| Crystal | Symmetry | System | Method | Remark | Result | experimental value |
|---|---|---|---|---|---|---|
| HfMoS4 | P-6m2 | - | DFT (LDA) | - | C44 11.36 GPa | - |
| PbSi7C8 | P3m1 | - | DFT-HSE06 | - | computed band-gap energy 0.86 eV | - |
| HfPt2SSe5 | - | sheet, uniaxial strain of +1% parallel to the shortest primitive vector | DFT-PBE | doubtful | valence band maximum below the vacuum level 5.55 eV | - |
| Rb2PbClF6 | Fm-3m | - | DFT-r2SCAN | - | ΔEf -2.11 eV/atom | - |
| SnMoSe4 | - | sheet, same cell size and shape as SnMoS4 | DFT (LDA) | - | D(E) averaged from about 0.2 eV below to about 0.2 eV above EF 0.367 states/eV per atom | - |
| hcp Ag | P63/mmc | - | GFN1-xTB (tight binding) | - | average volume per atom 18.9 Å^3/atom | volume = 17.81 Å³/atom (diffraction) |
| PbCl2 | - | sheet, strained +3% along both in-plane axes | DFT-PBE | without LO-TO splitting | ω_max(Γ) 162 cm^-1 | - |
| WCo2Ni2Si7 | R3m | (0001)-plane biaxial strain: +1%, cell clamped out of plane | DFT-PBEsol | - | average nearest-neighbor distance 2.325 Å; smallest first-neighbour distance of tungsten 2.347 Å; maximum first-shell bond length around tungsten 2.743 Å | - |
| NaSrIn3P4 | P-43m | +3% biaxial strain in the (001) plane | DFT-HSE06 | - | computed Eg^dir 0.707 eV | - |
| K2WCl6 | Fm-3m | external pressure of 1 GPa | SCAN | - | computed band-gap energy 0.00 eV | - |
| ReMoO6 | P4/mmm | +2.4% biaxial strain in the (001) plane | PET-OMat-S (machine-learned potential) | - | average volume per atom 14.4 Å^3/atom | - |
| RuNbO4 | Cmmm | (100)-plane biaxial strain: +2.4% | DFT-PBE | - | D(E) averaged from about 0.2 eV below to about 0.2 eV above EF 0.679 states/eV per atom; spin polarization around the Fermi energy -45.80 %; largest on-site spin moment 0.542 μB; energy relative to the unstrained structure 17.33 meV/atom; average in-plane stress (tensile positive) 8.719 GPa | - |
| NbTiSe4 | Pmn2_1 | - | MACE-MPA-0 (machine-learned potential) | - | ΔEf -0.82 eV/atom | - |
| Al2NP | P-4m2 | - | PET-OMAD-S (machine-learned potential) | - | ΔEf -0.76 eV/atom | - |
| AlInGa2O6 | P-3m1 | - | SevenNet-l3i5+D3(BJ) (machine-learned potential) | - | C44 95.85 GPa; Poisson's ratio (Hill) 0.340; longitudinal sound speed in the polycrystalline material 6.997 km s⁻¹; isotropic aggregate VS 3.442 km s⁻¹; Debye temperature ΘD from the average sound velocity 520.4 K | - |
| In2GaAlN4 | Pm | [010] axis strained uniaxially by +2% | HSE06@PBE | - | computed Eg^dir 1.670 eV | - |
| SnGeSb4Te8 | C2/m | (100)-plane biaxial strain: -0.8% | MACE-MPA-0 (machine-learned potential) | - | average volume per atom 31.1 Å^3/atom | - |
| Bi2Sb2Se3Te3 | R3m | -3% biaxial strain in the (0001) plane | PBE+D3(BJ) | - | unit-cell parameter c 60.20 Å; density ρ 7.355 g/cm³; average nearest-neighbor distance 2.955 Å; smallest first-neighbour distance of antimony 2.954 Å; maximum first-shell bond length around antimony 2.987 Å; strain along the (0001) plane normal 3.238 % | - |
| FePt2Ni | P4/mmm | +2% biaxial strain in the (110) plane | DFT-r2SCAN | doubtful | avg. Fermi velocity vF 4.336 10⁵ m/s | - |
| BiTaO4 | Cmc2_1 | [100] axis strained uniaxially by +1.5% | DFT (LDA) | - | computed Eg^dir 2.938 eV | unstrained BiTaO4 (P-1): band gap = 3.06 eV (powder, UV-vis diffuse reflectance) |
| PbHg2ZnTe4 | Pmm2 | - | SevenNet-0 (machine-learned potential) | without LO-TO splitting | ω_max(Γ) 156 cm^-1 | - |
| pyrite-type MgTe2 | - | (111)-plane biaxial strain: +1.5%, cell clamped out of plane | DFT-PBE | - | energy relative to the unstrained structure 3.672 meV/atom; average in-plane stress (tensile positive) 1.280 GPa | - |
| In4P2AsSb | C2 | - | DFT-r2SCAN | doubtful: the gap is so narrow that the bands may be inverted | electron effective mass 0.02 m₀ | - |
| ScCu2InO4 | P-3m1 | - | DFT-PBEsol | doubtful | directionally averaged hole effective mass (harmonic mean) 2.659 m₀ | - |